Calculated properties

GaAlO3(0001) surface in R-3, slab thickness = 4.5 Å by WC => ionization potential (IP) 5.9 eV
CdZnS2(11-20) surface in R3m, slab thickness = 4.0 Å by PBE+D3(BJ) => ionization potential (IP) 6.2 eV
Sb4S3Te3 in Cm, sheet, 1 layer by HSE06@PBE (remark: doubtful) => conduction band minimum below the vacuum level 4.3 eV
ZnHfO3(11-20) surface in R3c, slab thickness = 7.9 Å by PBEsol => surface energy σ 1.4 J m⁻²
YInAlGaO6 in R3 by LDA => effective mass of electrons 0.33 mₑ
TiMoAl4 in P2/m by PBE => ΔHf -0.3 eV per atom
elemental gallium-I by PBEsol => a-axis length 4.547 Å, b-axis lattice constant 7.632 Å, c lattice constant 4.476 Å, ρ 5.962 g/cm^3, nearest-neighbor distance averaged over all atoms 2.492 Å, shortest nearest-neighbor distance 2.492 Å; vs lab value: a = 4.521, b = 7.662, c = 4.527 Å (293 K, on the paper's own axes), density 5.904 g/cm³ (orthorhombic, 302.8 K, solid)
NbMoB4 in Immm by PBEsol => ΔHf -0.6 eV per atom